crystal; symmetry; experiment; method; volume [Å³/atom]
Li2Sc2Ti3RuO12; P1, No. 1; -; SevenNet-l3i5 (machine-learned potential); 10.5
Ni-Cu-Al compound Ni2CuAl5; R3m, No. 160; -; r²SCAN+rVV10; 13.5
CsKSr2STe2; Cm; -; HSE; 40.8
scheelite-type RbO4I; -; volume = 19.04 Å³/atom (diffraction); MACE-MPA-0 (machine-learned potential); 21.1